GLLB-SC predicts that delafossite ScCuO2 (space group R-3m) has a theoretical energy gap of 4.4 eV. In experiments on it, the optical gap is 3.88 eV (3-layer polytype, powder, UV-vis absorption spectra).
GGA-PBEsol predicts that SnGe3S2Se2 (space group R3m) (-1.5% biaxial strain in the (0001) plane) (remark: without LO-TO splitting) has an ω_max(Γ) of 255 cm⁻¹.
SevenNet-l3i5 (machine-learned potential) gives W3Ti (space group Ama2) an average volume per atom of 16 Å³ per atom.
HSE gives AgGaTe2 (space group I-42d) (-2.25% uniaxial strain along [110]) an average lateral strain of 0.709 %.
GGA-PBEsol predicts that Cs2OsO2F4 (space group C2/m) (uniaxial strain ∥ [001]: +1.2%) has a softest optical mode frequency at q = 0 (negative if unstable) of 49.99 cm⁻¹.
r²SCAN gives ScRuCo2C (space group P4/mmm) a net spin moment of 0.3 μB per atom.
DD-r2SCANH predicts that Mg2TiGeO6 (space group C2/m) has a theoretical energy gap of 4.7 eV.
MACE-MPA-0+D3(BJ) (machine-learned potential) gives YSc2InN4 (space group R3m) an average volume per atom of 12 Å³ per atom.
LDA+SOC gives In3AlBi4 (space group R3m) an average volume per atom of 36 Å³ per atom.
r²SCAN gives HfRuCu4 (space group F-43m) an average volume per atom of 13 Å³ per atom.
MACE-MPA-0 (machine-learned potential) predicts that SrCaCdAsSb (space group Cmc2_1) (remark: without LO-TO splitting) has an ω_max(Γ) of 200 cm⁻¹.
LDA gives W3Ru (space group Immm) (remark: doubtful: it includes the strain energy of another functional's geometry) a heat of formation of 0.2 eV/atom.
HSE predicts that MgZn5S4Se2 (space group P3m1) (using the CdZn5S4Se2 cell parameters) has a theoretical Eg^dir of 2.726 eV.
r²SCAN predicts that B2NAs (space group R3m) has a N(E) within ~0.2 eV of EF of 0.035 states/eV per atom.
r²SCAN gives CuAuMg6Zn4 (space group Imm2) a heat of formation of -0.1 eV/atom.
PET-OMat-S (machine-learned potential) gives Y3InN (space group Pm-3m) ((001) biaxial strain, ε = +0.75%) an average volume per atom of 23 Å³ per atom.
GGA-PBEsol gives Ti2TaMoNb2C6 (space group C2) (remark: doubtful: it relaxed to a cell whose proportions differ from the given one's by over 8%) an average volume per atom of 10 Å³ per atom.
BEEF-vdW gives geikielite (MgTiO3) ((11-20) biaxial strain, ε = +2%) a strain energy of 6.954 meV/atom and a mean in-plane stress σ∥ (positive = tensile) of 5.375 GPa.
HSE12s predicts that cubic diamond (C) (uniaxial strain ∥ [111]: -2.4%) has a theoretical energy gap of 5.3 eV. Measurements on unstrained C (diamond, Fd-3m) find a band gap of 5.33 eV (indirect).
HSE06+BSE predicts that BaSr3O4 (space group Pm-3m) ((001) biaxial strain, ε = -1%) has a refractive index n at 589 nm with electron-hole interaction of 2.013.
optB88-vdW predicts that CaGe2AsP (space group P2/m) (remark: doubtful: it includes the strain energy of another functional's geometry) has a heat of formation of -0.5 eV/atom.
rev-vdW-DF2 gives rhombohedral WS2 (at 2 GPa) an average volume per atom of 17 Å³ per atom. As measured, WS2 (R3m) at ambient pressure has a volume of 17.74 Å³/atom (diffraction).
r²SCAN gives Al3In2NAs4 (space group Imm2) a heat of formation of -0.4 eV/atom.
LDA predicts that WMo2S5Te (space group P3m1) has an average volume per atom of 18 Å³ per atom.